With evGW0, we obtain for Tl6SI4 (space group P4/mnc, no. 128) (after r2SCAN+rVV10 structural relaxation) a calculated band gap Eg of 2.71 eV. As measured, Tl6SI4 (P4/mnc) has a band gap of 2.04 eV.

With PBE+D3, we obtain for rock-salt PbTe (space group Fm-3m) a TO(Γ) frequency of 46.7 cm^-1. Experiment gives PbTe (Fm-3m) a zone-centre TO phonon of 32.2 cm⁻¹ (300 K).

Calculations on TaCl3 (space group C2/m) with rVV10 yield a net spin moment of 0.00 Bohr magnetons per atom.

Calculations on MnGeAs2 (space group I-42d, no. 122) with BLYP yield a spin moment at the Mn site of 3.77 μB.

With rVV10, we obtain for SrBi2O6 (space group P-31m, no. 162) a heat of formation of -1.50 eV per atom.

Calculations on Os (space group P63/mmc) with DFT-LDA yield an atomic volume of 13.7 A^3/atom. Experiment gives it a volume of 13.99 Å³/atom (diffraction).

With r²SCAN+D4, we obtain for ZrI3 (space group Pmmn, no. 59) a calculated band gap Eg of 0.36 eV.

With G0W0@r²SCAN, plus r²SCAN's shift by spin-orbit coupling, we obtain for SrHfO3 (space group Pnma, no. 62) (r2SCAN-optimized structure) a calculated band gap Eg of 6.47 eV. Experimentally, SrHfO3 (Pnma) has a band gap of 6.1 eV (film, spectroscopic ellipsometry).

With r²SCAN, we obtain for o-Fe7C3 (space group Pnma, no. 62) a net spin moment of 1.49 Bohr magnetons per atom.

Calculations on antiperovskite Fe4N with OFR2 yield a heat of formation of -0.05 eV per atom. Experiment gives it a formation enthalpy of -11.09 kJ/mol (298 K).

With vdW-DF2, we obtain for Rb4Ge(P2Se6)2 (space group Pca2_1, no. 29) a heat of formation of -0.54 eV per atom.

With BLYP, we obtain for TiFe (space group Pm-3m, no. 221) a spin moment at the Ti site of 0.00 μB and a spin moment at the Fe site of 0.00 μB.